DD-r²SCANH with spin-orbit coupling predicts that CuLuPbS3 (Cmcm) has an excess of the smallest direct bandgap over the fundamental bandgap at the DD-r2SCANH level of 0.45 eV.
DFT (r2SCAN) gives Al2GaSc (P4/mmm) a room-temperature resistivity of 7.8 μΩ cm.
DFT (r2SCAN) gives C4Sc3W (Immm) a heat of formation of -0.46 eV/atom.
DFT (r2SCAN) gives Au3Cs (I41/amd) an energy above the lowest-energy combination of other phases of 11 meV atom⁻¹ and a N(EF) of 0.14 per eV per atom.
DFT (r2SCAN) gives CCaFKO3 (P-6m2) a calculated energy band gap of 4.97 eV.
PET-MAD, anharmonic (SCPH), on a structure that the potential relaxed and DFT didn't predicts that AlO4RbSi (F-43m) (temperature: 300) has a MLIP-based SCPH lowest static phonon frequency of the superlattice at room temperature of -22 cm⁻¹, a SCPH static frequency of the lowest cell-doubling phonon at room temperature with an MLIP of -22 cm⁻¹, a degree of anharmonicity σ at room temperature from SCPH with a machine-learning potential of 0.24 and an onset temperature of phonon stability (SCPH, ML potential) of 360 K.
hybrid DFT (HSE06) predicts that LuO6Pb2Sb (C2/c) has a calculated energy band gap of 3.94 eV.
hybrid DFT (HSE06) predicts that Cs2Pd3S4 (Fmmm) has a calculated energy band gap of 2.35 eV.
DFT-PBE gives AgS (Cmcm) a mean atomic volume of 22.5 Å3/atom.
r²SCAN+rVV10 predicts that wurtzite MgTe has a static dielectric constant of 7.2. Experimentally, it has a static permittivity of 6.1 (β, wurtzite).
DFT (r2SCAN) predicts that matlockite-type BaIF (P4/nmm) has a mean atomic volume of 29.4 Å3/atom. Measurements on it find a volume of 28.74 Å³/atom (diffraction).
DFT (r2SCAN) predicts that LiMgSb2Sc (P3m1) has a crystal density of 4.32 g/cm3, an energy above the lowest-energy combination of other phases of 67 meV atom⁻¹ and a cohesive energy of 3.28 eV/atom.